DFT results

| Crystal | Space group | System | Theory | Remark | Result | lab value |
|---|---|---|---|---|---|---|
| BaIrO<sub>3</sub> (barium iridate) | No. 186 | - | PBEsol | - | DOS near E<sub>F</sub> (about ±0.2 eV) 0.517 states/eV per atom | - |
| Y6C2N | C2/m | (010) surface, 3.5 Å film | sX-LDA | - | DOS near E<sub>F</sub> (about ±0.2 eV) 0.794 states/eV per atom | - |
| CaMg2Zn9 | C2/m | (100) surface, 4.2 Å film | PBEsol | doubtful | DOS near E<sub>F</sub> (about ±0.2 eV) 0.505 states/eV per atom | - |
| FeRh2Ge | I4/mmm | - | PBEsol | - | DOS near E<sub>F</sub> (about ±0.2 eV) 0.787 states/eV per atom; mean carrier speed at the Fermi energy 3.002 10⁵ m/s; spin polarization near the Fermi level -58.00 %; shear modulus (VRH average) 74.30 GPa; isotropic Young's modulus in the Voigt–Reuss–Hill (VRH) scheme 200.9 GPa; elastic stiffness coefficient c<sub>11</sub> 293.0 GPa | - |
| Zr3Co2PtAl3 | P-62m | (10-10) surface, 12.0 Å film | rVV10 | - | DOS near E<sub>F</sub> (about ±0.2 eV) 0.784 states/eV per atom | - |
| Mo2P3As | Cm | (010) surface, 7.9 Å film | PBEsol | - | DOS near E<sub>F</sub> (about ±0.2 eV) 0.771 states/eV per atom | - |
| CuSr<sub>2</sub> | No. 139 | (100) facet, t<sub>film</sub> = 9.5 Å | HSE06 | - | DOS near E<sub>F</sub> (about ±0.2 eV) 0.747 states/eV per atom | - |
| IrN<sub>3</sub>Sr<sub>3</sub> | No. 176 | (0001) facet, t<sub>film</sub> = 13.1 Å | SG4 | - | DOS near E<sub>F</sub> (about ±0.2 eV) 0.827 states/eV per atom | - |
| D03 Fe<sub>3</sub>Ge | - | - | r2SCAN | - | DOS near E<sub>F</sub> (about ±0.2 eV) 0.782 states/eV per atom; mean carrier speed at the Fermi energy 3.633 10⁵ m/s; spin polarization near the Fermi level -51.66 %; highest spin moment of any atom 2.705 μ_B | Fe3Ge (Pm-3m): ordered moment 2.2 μB (for Fe, by magnetisation measurements) |
| FeCoPd2 | I4/mmm | (100) surface, 3.7 Å film | PBEsol+SOC | - | DOS near E<sub>F</sub> (about ±0.2 eV) 1.079 states/eV per atom; highest spin moment of any atom 3.123 μ_B; max. abs. orbital moment on a single atom 0.076 μ_B | - |
| Al<sub>2</sub>Cu<sub>3</sub> | No. 166 | - | r2SCAN | - | DOS near E<sub>F</sub> (about ±0.2 eV) 0.253 states/eV per atom | - |
| AsAuTe<sub>4</sub> | No. 12 | (010) facet, t<sub>film</sub> = 4.2 Å | r2SCAN | doubtful | DOS near E<sub>F</sub> (about ±0.2 eV) 0.580 states/eV per atom | - |
| HfGeTe | P4/nmm | (100) surface, 7.7 Å film | r2SCAN | - | DOS near E<sub>F</sub> (about ±0.2 eV) 0.190 states/eV per atom | - |
| AgGeSc | No. 187 | (11-20) facet, t<sub>film</sub> = 4.3 Å | vdW-DF-cx | - | DOS near E<sub>F</sub> (about ±0.2 eV) 0.728 states/eV per atom | - |
| BaPd<sub>2</sub>Sb<sub>2</sub>Zr | No. 164 | - | optPBE-vdW | - | DOS near E<sub>F</sub> (about ±0.2 eV) 0.496 states/eV per atom | - |
| ScPt2Zn | I-4m2 | (100) surface, 7.6 Å film | SCAN+rVV10 | - | DOS near E<sub>F</sub> (about ±0.2 eV) 0.501 states/eV per atom | - |
| InBi (indium bismuthide) | No. 129 | (100) facet, t<sub>film</sub> = 7.3 Å | PBEsol | doubtful | DOS near E<sub>F</sub> (about ±0.2 eV) 0.534 states/eV per atom | - |
| Fe<sub>3</sub>GeSn | No. 166 | (10-11) facet, t<sub>film</sub> = 4.2 Å | PBEsol | - | DOS near E<sub>F</sub> (about ±0.2 eV) 1.046 states/eV per atom; spin polarization near the Fermi level -22.84 %; highest spin moment of any atom 2.367 μ_B | - |
| MnV<sub>10</sub> | No. 12 | (001) facet, t<sub>film</sub> = 4.9 Å | r2SCAN+rVV10 | doubtful | DOS near E<sub>F</sub> (about ±0.2 eV) 0.785 states/eV per atom; spin polarization near the Fermi level -10.40 %; highest spin moment of any atom 2.197 μ_B | - |
| Ir<sub>2</sub>PdY<sub>4</sub> | No. 166 | (10-11) facet, t<sub>film</sub> = 12.3 Å | optB88-vdW | - | DOS near E<sub>F</sub> (about ±0.2 eV) 0.708 states/eV per atom | - |
| N<sub>6</sub>YZr<sub>5</sub> | No. 12 | (010) facet, t<sub>film</sub> = 14.6 Å | HSE06 | - | DOS near E<sub>F</sub> (about ±0.2 eV) 0.258 states/eV per atom | - |
| Au<sub>3</sub>Hf<sub>2</sub> | No. 139 | (110) facet, t<sub>film</sub> = 9.8 Å | r2SCAN | - | DOS near E<sub>F</sub> (about ±0.2 eV) 0.501 states/eV per atom | - |
| GaPdY<sub>2</sub> | No. 123 | (110) facet, t<sub>film</sub> = 4.9 Å | WC | doubtful | DOS near E<sub>F</sub> (about ±0.2 eV) 1.240 states/eV per atom | - |
| Nb<sub>4</sub>W<sub>5</sub> | No. 139 | (100) facet, t<sub>film</sub> = 9.6 Å | LDA | doubtful | DOS near E<sub>F</sub> (about ±0.2 eV) 0.991 states/eV per atom | - |